AlB2-type MoB2 by PBEsol -> K_0 321 GPa [lab value: bulk modulus = 317 GPa (powder, synchrotron XRD in a diamond anvil cell to 32.1 GPa)]
galena (PbS) by LDA -> K_0 65 GPa [lab value: bulk modulus = 58.6 GPa (295 K, Voigt-Reuss-Hill average of measured elastic constants)]
SiGe3O8 [Immm] by PBEsol -> K_0 243 GPa
tetragonal PbTiO3 [P4mm], +1.6% (001) biaxial strain by PBEsol -> K_0 94 GPa [lab value: unstrained PbTiO3 (P4mm): bulk modulus = 81.56 GPa]
gamma-MoC [P-6m2], at 2.5 GPa by PBEsol -> K_0 383 GPa
antiperovskite Ca3GeN by PET-OMat-S (machine-learned potential) -> K_0 53 GPa
LiSbTe2 [R-3m] by PBEsol -> K_0 35 GPa
Al5BN6 [P31m] by PET-OMAD-S (machine-learned potential) -> K_0 216 GPa
Nb3WAl2C2 (niobium tungsten aluminum carbide) [P3m1] by PET-MAD-S 1.6 (machine-learned potential) -> K_0 187 GPa
B1 AgBr by PBEsol -> K_0 52 GPa [lab value: bulk modulus = 40.8 GPa (single crystal, 298 K, from single-crystal elastic constants)]
zinc blende BN by PBE -> K_0 371 GPa [lab value: bulk modulus = 400 GPa (zinc blende, 300 K)]
Ca4S3O [Pm-3m] by revPBE+D3(BJ) -> K_0 67 GPa